AM05 run on ZrSi2C3 (Imm2), uniaxially strained by +3% along [010] finished: volume = 12.1 Å³ per atom
PET-OMAD-S (machine-learned potential) run on PdSrAs (P63/mmc) finished: volume = 23.1 Å³ per atom
optB88-vdW run on ZnPt2Ru (P4/mmm) finished: volume = 14.8 Å³ per atom
r²SCAN run on Bi2Sn2Te4S (Cm) finished: volume = 34.2 Å³ per atom
r2SCAN+rVV10+SOC run on BaKI3 (Cmcm) finished: volume = 46.5 Å³ per atom
GFN1-xTB (tight binding) run on Ge3Si11 (R3m), uniaxially strained by +2.4% along [1-100] finished: volume = 22.7 Å³ per atom
r²SCAN run on IrLiSe2 (P-3m1) finished: volume = 18.1 Å³ per atom
EAM (force field) run on NiTa (P4/nmm), biaxial ε∥ = +0.75%, (001) plane finished: volume = 14.2 Å³ per atom
GGA-PBEsol run on Y2Ga (I4/mcm) finished: volume = 26.1 Å³ per atom
GGA-PBEsol run on trigonal BaSi2 (P-3m1) finished: volume = 24.5 Å³ per atom [experiment: volume 25.20 Å³/atom (diffraction)]
MS-PBEl run on chalcopyrite GaCuS2 (I-42d) finished: volume = 18.9 Å³ per atom [experiment: volume 18.72 Å³/atom (diffraction)]
r²SCAN run on LuB2C2 (I4/mcm) finished: volume = 9.7 Å³ per atom [experiment: LuB2C2 (P4/mbm): volume 9.76 Å³/atom (diffraction)]
SG4 run on GaCd2AgS4 (Pmn21) finished: volume = 22.9 Å³ per atom [experiment: volume 23.30 Å³/atom (293 K, diffraction)]
EAM (force field) run on Pb3Mg2 (R-3m) (remark: doubtful: it relaxed to a cell whose proportions differ from the given one's by over 8%) finished: volume = 27.0 Å³ per atom
TM run on Al2Zr (P6/mmm) finished: volume = 17.7 Å³ per atom
GGA-PBEsol run on Hg2Mg4SeTe5 (P3m1), -0.8% uniaxial strain along [11-20] finished: volume = 32.6 Å³ per atom